Calculated properties

Task: estimate the PET-OMat-S+D3(BJ) (machine-learned potential) result for In8Se5S3 in P3m1, #156.
Answer: lowest zone-centre optic mode frequency (negative when imaginary) -30.83 1/cm

Task: estimate the DFT-LDA result for rutile SnO2 (remark: doubtful).
Answer: direction-averaged optical dielectric constant 4.458 and long-wavelength index of refraction (isotropic average) 2.111
Measurements on it find an electronic permittivity of 4 (rutile) and a refractive index of 2 (at 589 nm).

Q: What does PBE+SOC give for PbSi4C3Ge2 in R3m, #160 (at 8 GPa)?
A: The calculated band gap is 0.00 eV.

Q: What does GGA-PBEsol give for HfZrTi2O8 in Pmm2, #25 (+3% shear strain between [001] and [010])?
A: The mh* (harmonic average over directions) is 1.752 m_0, the energy relative to the unstrained structure is 0.985 meV atom⁻¹ and the σ_shear is 0.840 GPa.

Task: estimate the GGA-PBE result for AlGa3N4 in Pm, #6.
Answer: mean atomic volume 11.5 A^3/atom

Q: What does GGA-PBE give for LaTaO4 in P-4m2, #115?
A: The mean atomic volume is 12.7 A^3/atom.
Measurements on LaTaO4 (Cmc21) find a volume of 13.61 Å³/atom (diffraction).

Task: estimate the MACE-MPA-0 (machine-learned potential) result for Ti2W3 in C2/m, #12.
Answer: shear modulus (VRH average) 72.12 GPa and aggregate Young's modulus Y (VRH) 194.1 GPa

Task: estimate the PBE0 result for CdZn3Te4 in P3m1, #156 (+1.5% uniaxial strain along [0001]).
Answer: calculated band gap 2.24 eV

Q: What does GGA-PBE give for TiTaSi4 in Amm2, #38?
A: The density of states within about 0.2 eV of the Fermi energy is 0.417 states/eV per atom.

Q: What does GGA-PBEsol give for LaYS3 in P3m1, #156 (+1% uniaxial strain along [11-20], other dimensions held)?
A: The energy relative to the unstrained structure is 0.720 meV atom⁻¹ and the σ (uniaxial, tension positive) is 1.010 GPa.

Task: estimate the GW (G0W0@PBE) result for MgZnNBr in R3m (at 1.5 GPa).
Answer: calculated direct band gap 2.372 eV

Task: estimate the GGA-PBEsol result for CsSnI3 in Pm-3m, #221 (on the lattice of CsSnBr3).
Answer: calculated band gap 0.00 eV

Q: What does GGA-PBE give for LuYSn6 in P4/mmm?
A: The calculated band gap is 0.00 eV.

Q: What does GGA-PBE give for V4CN3 in Cmmm (on the lattice of Nb4CN3)?
A: The average nearest-neighbor distance is 2.153 angstrom and the mean bond length between the V site and its 6 nearest neighbours is 2.226 angstrom.

Task: estimate the WC result for Ga3P2As in P3m1, #156.
Answer: calculated direct band gap 1.142 eV

Task: estimate the HSE result for a sheet of Zr4Se4TeS3 (remark: doubtful).
Answer: EA 5.02 eV